DFT results

HSE06+D3(BJ) predicts that fluorite-type SiO₂ (remark: doubtful: it includes the strain energy of another functional's geometry) has a ΔHf of -1.71 eV/atom. When SiO2 (amorphous) is measured, the formation enthalpy is -3.1213 eV/atom (298.15 K).
AM05 predicts that LaGa₂ (space group #191) (-3.6% equibiaxial strain in (11-20)) (remark: without LO-TO splitting) has a top zone-centre optical mode of 267 1/cm.
optB86b-vdW predicts that Rh₃P₂ (space group #115) has a calculated band gap of 0.00 eV.
LDA predicts that L10 MnPd (space group #123) (remark: not the ground state; doubtful) has an electronic DOS in a window of about ±0.2 eV centered on the Fermi energy of 0.575 states/eV per atom.
PET-MAD-S 1.6 (machine-learned potential) predicts that Lu₅Se₄S (space group #139) has a volume per atom of 21.6 Å³/atom.
SCAN gives InGaAlAs₃ (space group #107) (remark: doubtful: it includes the strain energy of another functional's geometry) a ΔHf of -0.12 eV/atom.
BEEF-vdW predicts that Zn₃CuO (space group #221) has a minimum optical phonon frequency ω_min at the Γ point (imaginary modes negative) of -142.6 1/cm.
HSE06 gives CaCoS2O8 (space group C2/m) a volume per atom of 12.5 Å³/atom.
optB86b-vdW predicts that CrTe (space group #119) (remark: not the ground state) has a magnetization M of 0.00 μB per atom. In experiments on CrTe (P63/mmc), the saturation moment per atom is 1.2 μB (extrapolated to 0 K).
N12-SX gives TaVSi2As2 (space group P4mm) (+3.6% biaxial strain in the (110) plane) an electronic DOS in a window of about ±0.2 eV centered on the Fermi energy of 0.139 states/eV per atom.
EAM (force field) predicts that CoAg6Cu5 (space group Immm) has a Voigt–Reuss–Hill shear modulus of 36.70 GPa, a Young's modulus (Voigt–Reuss–Hill average) of 99.90 GPa, a ν (Hill average) of 0.361, a polycrystalline longitudinal elastic wave velocity vl of 4.198 km s⁻¹, a transverse acoustic velocity vT in polycrystalline form of 1.958 km s⁻¹ and a θD^el of 267.3 K.
OFR2 gives PtAg₃ (space group #139) a calculated band gap of 0.00 eV.
HSE06 predicts that Al₆P₃AsSb₂ (space group #156) (in the unit cell of Ga₆P₃AsSb₂) has a calculated band gap of 0.88 eV.
LDA predicts that Ni₄Zn₃ (space group #139) has an electronic DOS in a window of about ±0.2 eV centered on the Fermi energy of 0.847 states/eV per atom.
PBEsol+DMFT predicts that NbPd₃Au₅ (space group #44) has a maximum dynamically screened moment of a d shell in the paramagnetic state of 0.441 Bohr magnetons, a maximum instantaneous local moment of a d shell of 1.818 Bohr magnetons and a quasi-particle mass in units of the bare band mass of 1.159.
HSE06 predicts that Sc10CoRu (space group P-1) has a ΔHf of -0.24 eV/atom.
HSE06 predicts that MgHgSe₂ (space group #15) has a calculated minimum direct energy gap of 2.233 eV.
EV93 gives Sr₃In₂O₅Se (space group #123) a one-third of the trace of the high-frequency dielectric tensor of 4.623 and a directionally averaged long-wavelength refractive index of 2.150.
r2SCAN gives AuCoS₂ (space group #13) a Voigt–Reuss–Hill shear modulus of 50.48 GPa, a Young's modulus (Voigt–Reuss–Hill average) of 132.3 GPa, a ν (Hill average) of 0.311, a polycrystalline longitudinal elastic wave velocity vl of 4.791 km s⁻¹ and a transverse acoustic velocity vT in polycrystalline form of 2.511 km s⁻¹.
rVV10 gives C₁₆H₄F₁₀N₄ (space group #2) (under an applied pressure of 2 GPa) a calculated minimum direct energy gap of 1.931 eV.
r2SCAN gives ZrTa₅B₆ (space group #12) (+2% equibiaxial strain in (001)) a calculated band gap of 0.00 eV.
PET-OMat-S (machine-learned potential) predicts that BaF₂ (space group #129) has a volume per atom of 19.1 Å³/atom. As measured, BaF2 (Fm-3m) has a volume of 19.86 Å³/atom (diffraction).
PBEsol predicts that monoclinic Cu₂GeS₃ (-2% equibiaxial strain in (100)) has a calculated minimum direct energy gap of 0.254 eV. Experiment gives unstrained Cu2GeS3 (Cc) a band gap of 1.59 eV (exciton photoluminescence).
PBEsol predicts that Co₁₀NiPtAl₄ (space group #44) has a volume per atom of 11.3 Å³/atom.
LDA predicts that NbAu2 (space group Fd-3m) has an electronic DOS in a window of about ±0.2 eV centered on the Fermi energy of 1.776 states/eV per atom.
r2SCAN predicts that Cd4ZnS4Se (space group R3m) has a direction-averaged hole mass mh (harmonic mean) of 0.351 m0.
HSE06+BSE predicts that SnZnSi2O6 (space group R3) has a binding energy of the first direct exciton of 0.876 eV, a photon energy of the first optically allowed exciton resonance of 3.297 eV, a lowest photon energy hν with α ≥ 10 μm⁻¹ of 3.143 eV, a reflectance (589 nm) of 12.20 % and a 589 nm refractive index of 2.073.
PBEsol gives TaMnNiRh (space group #119) (in the unit cell of TaMnIrRh) a magnetization M of 0.00 μB per atom.
PET-OMAD-S (machine-learned potential) predicts that Y₆WS₁₂ (space group #148) has a minimum optical phonon frequency ω_min at the Γ point (imaginary modes negative) of -57.41 1/cm.
r2SCAN predicts that YSb₂ (space group #129) has a ΔHf of -0.79 eV/atom.
r2SCAN+D3(BJ) gives SO₂Cl₂ (space group #43) (under an applied pressure of 2 GPa) (remark: doubtful: it relaxed to a cell whose proportions differ from the given one's by over 8%) a direction-averaged hole mass mh (harmonic mean) of 3.674 m0.
revM06 gives LaGeTe3 (space group P-31m) (on the lattice of LaSiTe3) a calculated band gap of 2.70 eV.